* cubic AlSi31 (I-43m): r2SCAN cell volume per atom 20 Å³ per atom
* cubic InRhLi2 (F-43m): r2SCAN+rVV10 cell volume per atom 15 Å³ per atom
* rhombohedral CuBa2O2Cl (R-3m): r2SCAN+rVV10 cell volume per atom 25 Å³ per atom [observed: volume 24.99 Å³/atom (diffraction)]
* tetragonal Sn3Li (I4/mmm): r2SCAN+rVV10 cell volume per atom 24 Å³ per atom
* tetragonal Os4LaB4 (P42/n): r2SCAN+rVV10 cell volume per atom 13 Å³ per atom
* cubic Os2ZrHf (Fm-3m): r2SCAN cell volume per atom 17 Å³ per atom
* Zn16NS15 (I-43m), no spin: r2SCAN cell volume per atom 19 Å³ per atom
* orthorhombic Ir2MgY2 (Immm): r2SCAN cell volume per atom 21 Å³ per atom